First-principles data

C$_4$H$_6$Cl$_{10}$Si$_4$ in P$\bar{1}$, 8 GPa | r2SCAN+D3(BJ) | longest distance from H to its first shell of neighbours: 1.093 Å | change in volume: -25.00 %
Sn$_3$RuSr in I4mm | DFT-PBEsol | density of states within about 0.2 eV of the Fermi level: 0.707 states/eV per atom
CaBaO₂ in P4/mmm | MACE-MPA-0 (machine-learned potential) | volume: 18 Å³ per atom
Ga$_6$InP$_7$ in I$\bar{4}$m2 | DFT-r2SCAN | formation energy: -0.5 eV per atom
Ni$_2$PtFe$_6$ in P$\bar{3}$m1 | MN15-L | density of states within about 0.2 eV of the Fermi level: 0.880 states/eV per atom | spin polarisation near the Fermi level: -71.03 % | largest spin moment on one atom: 3.038 μB
Fe$_3$B in Pnma, under biaxial strain of +2% in the (010) plane | PET-OMat-S (machine-learned potential) | energy relative to the unstrained cell: 7.359 meV/atom | mean in-plane stress, positive in tension: 5.879 GPa
NiIrFeV in Pmmm, under biaxial strain of +0.5% in the (001) plane | HLE17 (remark: doubtful) | density of states within about 0.2 eV of the Fermi level: 0.665 states/eV per atom | mean Fermi velocity: 3.893 10⁵ m/s | spin polarisation near the Fermi level: -55.98 % | largest spin moment on one atom: 2.871 μB
WIr4Ag3 in I4/mmm | TM | volume: 15 Å³ per atom
Au7Li in I4/mmm | PET-OMat-S (machine-learned potential) | bulk modulus: 115 GPa
MgIn2S4 in P63mc, -1% uniaxial strain along [1-100] | HSE06@PBE | computed smallest direct gap: 1.567 eV
Zn$_3$LiKO$_4$ in Cm | DFT-HSE06 | computed smallest direct gap: 3.329 eV
MnP-type WP, uniaxial [010] strain of +0.75% | PET-OMAD-S (machine-learned potential) | volume: 14 Å³ per atom; vs experimental value: unstrained WP (Pnma): volume 14.39 Å³/atom (diffraction)
Si$_2$HCl$_5$ in P2$_1$/c, uniaxial [001] strain of +2.4% | HSE06+D3 | computed smallest direct gap: 6.198 eV
NS$_3$F in Pc | PET-MAD-S 1.6+D3(BJ) (machine-learned potential) | formation energy: -0.2 eV per atom
MgCu8 in I4/mmm | PET-OMAD-S (machine-learned potential) | bulk modulus: 130 GPa
RuPt2Ni2Ga5 in P4mm, at 4 GPa | DFT-r2SCAN | density of states within about 0.2 eV of the Fermi level: 0.368 states/eV per atom
CrTl$_2$FCl$_3$ in Immm | DFT-PBEsol (remark: doubtful: it relaxed to a cell whose proportions differ from the given one's by over 8%; without LO-TO splitting) | highest zone-center phonon: 443 cm⁻¹
LiHSe in Cc | HSE06+BSE | median energy of the optical transitions: 6.292 eV
Sn$_3$TiS$_2$Se$_4$Te$_2$ in P3m1 | HSE06+D3(BJ) | computed band gap: 0.0 eV
MoCaO$_3$ in I4/mcm, lattice parameters set to SrMoO$_3$ values | DFT-PBEsol | mean distance to the nearest neighbour: 2.104 Å | mean distance from the Ca site to its 12 nearest neighbours: 2.805 Å
Cd$_4$SSe$_2$Te in P$\bar{4}$m2, uniaxial [001] strain of -0.5% | DFT-HSE06 | lattice constant a: 4.394 Å | lattice constant c: 12.23 Å | density: 5.394 g/cm³ | mean distance to the nearest neighbour: 2.652 Å | shortest distance from Cd to its first shell of neighbours: 2.582 Å | longest distance from Cd to its first shell of neighbours: 2.802 Å
Ga$_4$InAlCu$_2$La$_2$ in Pmm2, under biaxial strain of -0.75% in the (100) plane | MACE-MPA-0 (machine-learned potential) | volume: 20 Å³ per atom
gamma-MnS in P63mc, at 1.5 GPa | DFT-PBEsol (remark: not the ground state) | magnetic moment: 2.4 μB per atom
Mg2RuIn in P63/mmc | DFT-r2SCAN | density: 5.691 g/cm³ | mean distance to the nearest neighbour: 2.697 Å | lattice constant a: 4.615 Å | lattice constant c: 8.368 Å | mean distance from the In site to its 3 nearest neighbours: 2.664 Å